{"formula": "MgCdScGa3O8", "sg": "R3m, #160", "xc": "DFT (PBEsol)", "mass per unit volume [g/cm3]": 5.412, "⟨dNN⟩ [Å]": 2.015, "a [Å]": 6.050, "lattice parameter c [Å]": 15.07, "avg. NN distance at the Sc site (6 neighbors) [Å]": 2.099}
{"formula": "SrPb2Zr3O9", "sg": "Amm2, #38", "xc": "DFT (PBEsol)", "mass per unit volume [g/cm3]": 7.080, "⟨dNN⟩ [Å]": 2.114, "a [Å]": 12.38, "b-axis length [Å]": 5.848, "lattice parameter c [Å]": 5.961, "avg. NN distance at the Sr site (5 neighbors) [Å]": 2.670}
{"formula": "Fe2IrNi2", "sg": "R-3m", "xc": "DFT (PBEsol)", "remark": "not the ground state", "mass per unit volume [g/cm3]": 12.02, "⟨dNN⟩ [Å]": 2.474, "a [Å]": 2.569, "lattice parameter c [Å]": 30.55, "avg. NN distance at the Ir site (12 neighbors) [Å]": 2.588}
{"formula": "Ca2TiRuO6", "sg": "P4/mmm, #123", "xc": "DFT (PBE)", "mass per unit volume [g/cm3]": 4.575, "⟨dNN⟩ [Å]": 2.089, "a [Å]": 3.878, "lattice parameter c [Å]": 7.846, "avg. NN distance at the Ca site (12 neighbors) [Å]": 2.753}
{"formula": "beta-pyrochlore RbOs2O6", "case": "-2.25% biaxial strain in the (001) plane", "xc": "DFT (PBEsol)", "mass per unit volume [g/cm3]": 7.343, "⟨dNN⟩ [Å]": 2.028, "shortest bond length from O to its first coordination sphere [Å]": 1.890, "longest O–neighbour distance in the first coordination sphere [Å]": 1.908, "relative change in the (001) interplanar spacing [%]": 1.842}
{"formula": "M-type LuTaO4", "case": "at 5 GPa", "xc": "r2SCAN meta-GGA", "mass per unit volume [g/cm3]": 10.02, "⟨dNN⟩ [Å]": 1.952, "minimum pair distance r_min around Ta sites [Å]": 1.863, "experiment": "LuTaO4 (phase not stated) at ambient pressure: density 9.75 g/cm³"}
{"formula": "PbSi3C4", "sg": "P3m1, #156", "xc": "DFT (PBE)", "mass per unit volume [g/cm3]": 5.713, "⟨dNN⟩ [Å]": 1.922, "a [Å]": 3.249, "lattice parameter c [Å]": 10.79, "avg. NN distance at the Pb site (4 neighbors) [Å]": 2.191}
{"formula": "MgSn3O4", "sg": "P4mm, #99", "xc": "PBE+D3(BJ)", "mass per unit volume [g/cm3]": 5.345, "⟨dNN⟩ [Å]": 2.146, "a [Å]": 3.870, "lattice parameter c [Å]": 9.218, "avg. NN distance at the Mg site (4 neighbors) [Å]": 1.984}
{"formula": "In4Ga3As7", "sg": "R3m, #160", "xc": "DFT (PBE)", "mass per unit volume [g/cm3]": 5.215, "⟨dNN⟩ [Å]": 2.564, "a [Å]": 4.247, "lattice parameter c [Å]": 72.96, "avg. NN distance at the As site (4 neighbors) [Å]": 2.604}
{"formula": "Pb2AlBiO6", "sg": "Fm-3m, #225", "xc": "r2SCAN meta-GGA", "mass per unit volume [g/cm3]": 9.685, "⟨dNN⟩ [Å]": 2.114, "a [Å]": 7.999, "avg. NN distance at the Pb site (12 neighbors) [Å]": 2.829}
{"formula": "NaCrO2", "sg": "C2/m, #12", "case": "at 4.5 GPa", "xc": "DFT (PBE)", "mass per unit volume [g/cm3]": 4.415, "⟨dNN⟩ [Å]": 2.091, "avg. NN distance at the Cr site (4 neighbors) [Å]": 2.015}
{"formula": "LiY6Ag", "sg": "P-6m2, #187", "xc": "DFT (PBE)", "mass per unit volume [g/cm3]": 4.695, "⟨dNN⟩ [Å]": 3.361, "a [Å]": 6.964, "lattice parameter c [Å]": 5.458, "avg. NN distance at the Li site (12 neighbors) [Å]": 3.423}
{"formula": "LiAuRe2O8", "sg": "I-4, #82", "xc": "DFT (PBEsol)", "mass per unit volume [g/cm3]": 7.409, "⟨dNN⟩ [Å]": 1.843, "a [Å]": 5.404, "lattice parameter c [Å]": 10.81, "avg. NN distance at the Li site (4 neighbors) [Å]": 2.312}
{"formula": "Sc2InN3", "sg": "P-3m1, #164", "xc": "DFT (PBEsol)", "mass per unit volume [g/cm3]": 5.881, "⟨dNN⟩ [Å]": 2.249, "a [Å]": 3.218, "lattice parameter c [Å]": 15.54, "avg. NN distance at the In site (6 neighbors) [Å]": 2.309}
{"formula": "HfC", "sg": "P-6m2, #187", "xc": "DFT (PBE)", "mass per unit volume [g/cm3]": 12.01, "⟨dNN⟩ [Å]": 2.366, "a [Å]": 3.233, "lattice parameter c [Å]": 2.909, "minimum pair distance r_min around Hf sites [Å]": 2.366, "experiment": "HfC (fcc, Fm-3m): density 12.67 g/cm³"}
{"formula": "wurtzite InP", "sg": "P63mc", "xc": "r2SCAN meta-GGA", "mass per unit volume [g/cm3]": 4.707, "⟨dNN⟩ [Å]": 2.554, "a [Å]": 4.167, "lattice parameter c [Å]": 6.841, "avg. NN distance at the In site (4 neighbors) [Å]": 2.556, "experiment": "InP (P63mc): a = 4.142, c = 6.801 Å (nanostructure, X-ray diffraction); InP (cubic, F-43m): density 4.81 g/cm³ (300 K)"}
{"formula": "ZnMnTe2", "sg": "Cm", "xc": "DFT (PBEsol)", "mass per unit volume [g/cm3]": 5.487, "⟨dNN⟩ [Å]": 2.626, "a [Å]": 7.354, "b-axis length [Å]": 4.330, "lattice parameter c [Å]": 7.541, "β (conventional cell) [deg]": 108.8}
{"formula": "CdHgSeTe", "sg": "P3m1", "xc": "DFT (PBE)", "mass per unit volume [g/cm3]": 6.490, "⟨dNN⟩ [Å]": 2.742, "a [Å]": 4.544, "lattice parameter c [Å]": 14.87, "avg. NN distance at the Hg site (4 neighbors) [Å]": 2.794}
{"formula": "Cu2Al5", "sg": "P6_3/mmc, #194", "xc": "DFT (PBE)", "mass per unit volume [g/cm3]": 4.101, "⟨dNN⟩ [Å]": 2.498, "a [Å]": 7.908, "lattice parameter c [Å]": 7.835, "average distance from the Cu site to its first coordination shell [Å]": 2.680}
{"formula": "ordered GeS0.5Se0.5", "sg": "Pmm2, #25", "xc": "DFT (PBEsol)", "mass per unit volume [g/cm3]": 5.140, "⟨dNN⟩ [Å]": 2.585, "a [Å]": 3.829, "b-axis length [Å]": 5.475, "lattice parameter c [Å]": 3.949, "avg. NN distance at the Ge site (6 neighbors) [Å]": 2.753}
{"formula": "GeSnO3", "sg": "Amm2, #38", "xc": "DFT (PBE)", "mass per unit volume [g/cm3]": 5.720, "⟨dNN⟩ [Å]": 1.985, "a [Å]": 4.015, "b-axis length [Å]": 5.831, "lattice parameter c [Å]": 5.935, "avg. NN distance at the Ge site (5 neighbors) [Å]": 2.346}
{"formula": "PtIrNi2Si4", "sg": "Pm", "xc": "DFT (PBEsol)", "mass per unit volume [g/cm3]": 9.722, "⟨dNN⟩ [Å]": 2.320, "a [Å]": 5.337, "b-axis length [Å]": 3.380, "lattice parameter c [Å]": 5.843, "β (conventional cell) [deg]": 90.22}
{"formula": "PtZnO2", "sg": "P4/nmm, #129", "xc": "rev-vdW-DF2", "mass per unit volume [g/cm3]": 9.811, "⟨dNN⟩ [Å]": 2.061, "a [Å]": 4.001, "lattice parameter c [Å]": 6.185, "avg. NN distance at the Pt site (4 neighbors) [Å]": 2.049}
{"formula": "ordered In0.6Ga0.4P0.2Sb0.8", "sg": "R3m, #160", "xc": "DFT (PBE)", "mass per unit volume [g/cm3]": 5.231, "⟨dNN⟩ [Å]": 2.672, "a [Å]": 4.477, "lattice parameter c [Å]": 54.96, "avg. NN distance at the P site (4 neighbors) [Å]": 2.617}
{"formula": "Hf8C5", "sg": "R-3m, #166", "xc": "DFT (PBE)", "mass per unit volume [g/cm3]": 12.40, "⟨dNN⟩ [Å]": 2.275, "a [Å]": 6.565, "lattice parameter c [Å]": 16.01, "average distance from the Hf site to its first coordination shell [Å]": 2.288}
{"formula": "ordered AlSe0.25S0.75", "sg": "Pm, #6", "xc": "DFT (PBEsol)", "mass per unit volume [g/cm3]": 2.505, "⟨dNN⟩ [Å]": 2.319, "a [Å]": 5.487, "b-axis length [Å]": 3.649, "lattice parameter c [Å]": 9.375, "β (conventional cell) [deg]": 90.71}
{"formula": "MnCdCu4Si2Se8", "sg": "Pm, #6", "xc": "DFT (PBEsol)", "mass per unit volume [g/cm3]": 5.348, "⟨dNN⟩ [Å]": 2.355, "a [Å]": 6.481, "b-axis length [Å]": 7.905, "lattice parameter c [Å]": 6.725, "β (conventional cell) [deg]": 90.04}
{"formula": "BaSrHfSnO6", "sg": "P42/mmc", "xc": "DFT (PBEsol)", "mass per unit volume [g/cm3]": 7.389, "⟨dNN⟩ [Å]": 2.222, "a [Å]": 5.801, "lattice parameter c [Å]": 8.256, "avg. NN distance at the Sn site (6 neighbors) [Å]": 2.052}
{"formula": "Zr3SnO8", "sg": "Pm-3m, #221", "xc": "DFT (PBEsol)", "mass per unit volume [g/cm3]": 6.614, "⟨dNN⟩ [Å]": 2.196, "a [Å]": 5.074, "avg. NN distance at the Sn site (8 neighbors) [Å]": 2.195}
{"formula": "geversite (PtSb2)", "case": "+3% biaxial strain in the (001) plane", "xc": "r2SCAN meta-GGA", "mass per unit volume [g/cm3]": 10.12, "⟨dNN⟩ [Å]": 2.711, "shortest bond length from Pt to its first coordination sphere [Å]": 2.711, "longest Pt–neighbour distance in the first coordination sphere [Å]": 2.759, "relative change in the (001) interplanar spacing [%]": -1.242, "experiment": "unstrained PtSb2 (geversite, Pa-3): density 10.97 g/cm³ (X-ray density)"}
{"formula": "BaEuSi4", "sg": "P-3m1, #164", "xc": "DFT (PBE)", "mass per unit volume [g/cm3]": 4.808, "⟨dNN⟩ [Å]": 2.664, "a [Å]": 4.038, "lattice parameter c [Å]": 9.825, "avg. NN distance at the Eu site (6 neighbors) [Å]": 3.056}
{"formula": "ScGaO3", "sg": "P6_3/mmc, #194", "xc": "DFT (PBE)", "mass per unit volume [g/cm3]": 4.746, "⟨dNN⟩ [Å]": 1.992, "a [Å]": 3.324, "lattice parameter c [Å]": 11.89, "minimum pair distance r_min around Ga sites [Å]": 1.919}